Simulation summary

crystal, symmetry, system, theory, result, expt.
ScBN2, C2/m, "(001) surface, 9.8 Å film", DFT-PBE, work function 4.32 eV, -
Ni2SiO4, Fd-3m, -, WC, highest spin moment of any atom 1.557 Bohr magnetons, "Ni2SiO4 (Pnma): ordered moment = 2.08 μB (for Ni, the larger of two sites' moments, at 2 K, by neutron diffraction, on a powder)"
Ga3CaSr2Ge3H3, R3, -, DFT-PBEsol, formation energy from the elements -0.52 eV atom⁻¹, -
CuO, P4_2/mmc, "neutral H interstitial (H_{i}), 32-atom cell", DFT-PBEsol, electronic DOS in a window of about ±0.4 eV centered on the Fermi energy 0.523 states/eV per atom, -